C$_{11}$H$_{20}$N$_{2}$O$_{3}$ in #1
functional: rVV10
a-axis length: 5.895 Å
lattice parameter b: 6.948 Å
unit cell dimension c: 7.646 Å
theoretical density: 1.288 g/cm3
average nearest-neighbor distance: 1.136 Å
expt.: a = 6.006, b = 6.878, c = 7.972 Å (single crystal, 298 K, single-crystal X-ray diffraction, on the paper's own axes)

intermetallic CrNi$_{3}$ in #47, +1.5% biaxial strain in the (001) plane, other dimensions held
functional: MEAM (force field)
strain energy: 6.537 meV atom⁻¹
average in-plane stress (σ$_{xx}$ + σ$_{yy}$)/2 (tensile > 0): 6.006 GPa

scandium indium sulfide (Sc$_{2}$InS) in #166
functional: DFT-r2SCAN
theoretical density: 4.707 g/cm3
average nearest-neighbor distance: 2.680 Å
a-axis length: 3.573 Å
unit cell dimension c: 22.66 Å
mean distance between the indium site and the 6 closest atoms: 3.077 Å

strontium nickel palladium silicide (SrNiPdSi) in #186
functional: WC
atomic volume: 19.4 Å³ per atom

strontium zirconium oxide (SrZrO$_{3}$) in #63, +3.6% shear strain between [100] and [001]
functional: PET-OMAD-S (machine-learned potential)
strain energy: 4.433 meV atom⁻¹
shearing stress (τ): 2.880 GPa

C$_{2}$H$_{4}$N$_{2}$O$_{2}$ in #14
functional: evGW0@r2SCAN
calculated direct band gap: 6.699 eV

intermetallic CoRhNi$_{10}$ in #139, +1.5% shear strain between [001] and [110]
functional: DFT-r2SCAN
average nearest-neighbor distance: 2.454 Å
shortest bond length from Co to its first coordination sphere: 2.484 Å
longest Co–neighbour distance in the first coordination sphere: 2.559 Å

NiAg2CuIn2 in P3m1, -4.5% biaxial strain in the (0001) plane
functional: MACE-MPA-0 (machine-learned potential)
strain energy: 35.38 meV atom⁻¹
average in-plane stress (σ$_{xx}$ + σ$_{yy}$)/2 (tensile > 0): -6.763 GPa

copper molybdenum iodide (Cu$_{2}$MoI$_{6}$) in #148
functional: r2SCAN+rVV10
DOS near E$_{F}$ (about ±0.2 eV): 0.648 states/eV per atom
spin polarisation in the vicinity of the Fermi level: 82.65 %
maximum site-projected spin moment: 2.197 Bohr magnetons

Hg2GaAlCl4 in Cm
functional: DFT-r2SCAN
atomic volume: 29.4 Å³ per atom

manganese carbide (Mn$_{2}$C) in #58, spins 90° spiral
functional: DFT-r2SCAN
DOS near E$_{F}$ (about ±0.4 eV): 0.678 states/eV per atom
maximum site-projected spin moment: 2.576 Bohr magnetons

intermetallic V$_{4}$Pd in #69
functional: DFT-HSE06
atomic volume: 13.4 Å³ per atom

intermetallic MnFe$_{6}$Ni$_{7}$ in #123
functional: DFT-r2SCAN
remark: doubtful: it includes the strain energy of another functional's geometry
E$_{form}$: -0.07 eV/atom

orthorhombic BaSiO$_{3}$, -2.4% biaxial strain in the (100) plane
functional: rigid-ion Morse (force field)
atomic volume: 15.9 Å³ per atom

zinc telluride (ZnTe)
functional: optB86b-vdW
atomic volume: 28.8 Å³ per atom
expt.: volume 28.22 Å³/atom (diffraction)

hexagonal-diamond Ge in #194, +4.5% biaxial strain in the (11-20) plane
functional: PET-OMAD-S (machine-learned potential)
strain energy: 36.23 meV atom⁻¹
average in-plane stress (σ$_{xx}$ + σ$_{yy}$)/2 (tensile > 0): 5.285 GPa

GeSi$_{12}$C in #160, +1% biaxial strain in the (0001) plane
functional: DFT-r2SCAN
strain perpendicular to the (0001) plane: -0.391 %

intermetallic Pd$_{10}$Au$_{2}$In$_{3}$Bi in #47
functional: TM
remark: doubtful: it includes the strain energy of another functional's geometry
E$_{form}$: -0.43 eV/atom

ScMn2Ga4 in I4/mmm
functional: AM05
net spin moment: 0.58 μB per atom

MoPO5 in C2/c, at 2 GPa
functional: DFT-r2SCAN
longest P–neighbour distance in the first coordination sphere: 1.533 Å
relative change in volume ΔV/V$_{0}$: -3.678 %

intermetallic Ag$_{2}$Zn$_{5}$Al in #139, started as I4/mmm
functional: DFT-PBEsol
DOS near E$_{F}$ (about ±0.2 eV): 0.314 states/eV per atom

ZrCr4Co in P4/mmm
functional: r2SCAN+rVV10
remark: doubtful
calculated energy band gap: 0.00 eV

LaBiIn2O6 in Pmn21, -1% biaxial strain in the (010) plane
functional: DFT-r2SCAN
strong-absorption onset (α = 10 μm⁻¹): 3.883 eV
reflectance at 589 nm: 16.20 %
n(589 nm): 2.347
extinction coefficient at 589 nm: 0.000
n(193 nm): 2.316
extinction coefficient at 193 nm: 1.399

hafnium niobium nitride (Hf$_{4}$NbN$_{4}$) in #87, at 20 GPa
functional: DFT-PBEsol
DOS near E$_{F}$ (about ±0.2 eV): 0.305 states/eV per atom

intermetallic Ti$_{2}$Co$_{3}$Ir in #166
functional: DFT-PBEsol
atomic volume: 12.6 Å³ per atom

ordered In$_{0.5}$Ga$_{0.5}$Cl$_{3}$ in #5
functional: DD-r2SCANH
calculated energy band gap: 6.69 eV

intermetallic LaInBi$_{2}$ in #191
functional: DFT-PBEsol
remark: doubtful
DOS near E$_{F}$ (about ±0.4 eV): 0.287 states/eV per atom

RbAu2PSe4 in I222
functional: DFT-r2SCAN
atomic volume: 29.7 Å³ per atom

barium iron lead oxide (Ba$_{2}$FePbO$_{6}$) in #225, at 9 GPa
functional: LAK
remark: not the ground state
net spin moment: 0.40 μB per atom

intermetallic Mg$_{2}$Pt$_{2}$ZnIn in #115
functional: DFT-PBEsol
bulk elastic modulus: 91 GPa

Cr3Si-type V$_{3}$Ge
functional: DFT-r2SCAN
E$_{form}$: -0.38 eV/atom
expt.: formation enthalpy -141.2 kJ/mol (cubic, 298 K)

YRuPO in #129
functional: HISS
DOS near E$_{F}$ (about ±0.2 eV): 0.194 states/eV per atom